First-principles data

With r2SCAN+rVV10, we obtain for demicheleite-(I) (BiSI) (Pnma) an electron effective mass of 0.35 electron masses.

Calculations on a sheet of HfZr2S6 (+0.75% uniaxial strain in its plane, at right angles to a shortest lattice vector) with HSE06@PBE yield a calculated smallest direct gap of 2.272 eV.

With PBEsol, we obtain for a free-standing 2D crystal of molybdenum disulfide an electron affinity of 4.18 eV.

With rev-vdW-DF2, we obtain for TaMoPt2Se8 (P-6m2) (+0.8% uniaxial strain along [1-100]) a density of states within about 0.4 eV of the Fermi level of 0.549 states/eV per atom, an energy relative to the unstrained cell of 0.446 meV/atom and a uniaxial stress, positive in tension of 0.825 GPa.

With SevenNet-0 (machine-learned potential), we obtain for TiSi₂C₃ (P6₃mc) a volume of 11.3 Å³ per atom.

With PBE, we obtain for magnesium tin nitride (R3̄m) (remark: without LO-TO splitting) a highest zone-center phonon of 724 cm⁻¹.

With PBE, we obtain for NaFeNb₂O₆ (P4/mmm) (under 10 GPa) a volume of 11.9 Å³ per atom.

With PBEsol, we obtain for Sn5Ge3 (Cm) (Cm order with 38% unlike pairs) a formation energy of 0.08 eV per atom.

Calculations on Pb₂TiRuO₆ (I4/m) with PBE yield a volume of 12.5 Å³ per atom.

With PBE, we obtain for FeMnNi (I4mm) (remark: not the ground state) a magnetic moment of 1.24 μB per atom.

Calculations on cubic titanium dioxide (Fm3̄m) with PBE yield an energy relative to the rutile structure of 268.4 meV/atom.

Calculations on In₄GaAsSb₄ (R3̄m) (under 0.5 GPa) with PET-OMat-S (machine-learned potential) yield a volume of 26.6 Å³ per atom.

Calculations on sulfur (P3₁21) with PBE+D3(BJ) (remark: without LO-TO splitting) yield a highest zone-center phonon of 460 cm⁻¹. Experimentally, S (Fddd) has a highest zone-centre phonon of 477 cm⁻¹ (the highest of the modes with A_g symmetry, below 20 K, by vibrational spectroscopy).

With PBEsol, we obtain for K₂CoNiF₆ (P4/mmm) (+1% (001) biaxial strain) (remark: doubtful: the cell may not be fully relaxed) a lattice constant a of 4.033 Å.

With PET-MAD-S 1.6 (machine-learned potential), we obtain for In₂NSb (P4̄m2) a formation energy of 0.14 eV per atom.

Calculations on monoclinic InSe (C2/m) with PBEsol+D3(BJ) (remark: doubtful: it includes the strain energy of another functional's geometry) yield an energy relative to the R3m structure of -27.69 meV/atom.

With PBEsol, we obtain for Au2AgSn2 (I41/amd) a density of 11.29 g/cm³, a mean distance to the nearest neighbour of 2.765 Å, a lattice constant a of 5.067 Å, a lattice constant c of 16.93 Å and a mean distance from the Au site to its 12 nearest neighbours of 3.117 Å.

Calculations on NiVTe₄ (P2₁/m) with MACE-MPA-0 (machine-learned potential) yield a volume of 25.8 Å³ per atom.

With PBE, we obtain for InGaPAs (Cm) a volume of 25.0 Å³ per atom.

With optB88-vdW, we obtain for a free-standing 2D crystal of Sn₃PbS₂Se₂ (in-plane ε_xx = ε_yy = +1.5%) (remark: doubtful) an ionization energy of 4.72 eV.

With PBE+U, we obtain for Rb₂VGe₃O₉ (P6₃/m) a formation energy of -2.22 eV per atom.

Calculations on BN (P-6m2) with GFN1-xTB (tight binding) (remark: without LO-TO splitting) yield a highest zone-center phonon of 1255 cm⁻¹. In experiments on BN (hexagonal, AA' stacking, P63/mmc), the highest zone-centre phonon is 1366 cm⁻¹ (Raman spectroscopy).

Calculations on silver cobalt oxide (P4/mmm) (under 16 GPa) with PBEsol (remark: not the ground state) yield a magnetic moment of 0.77 μB per atom.

Calculations on Sc2InAlN4 (P4/mmm) with HSE06 yield a calculated smallest direct gap of 1.999 eV.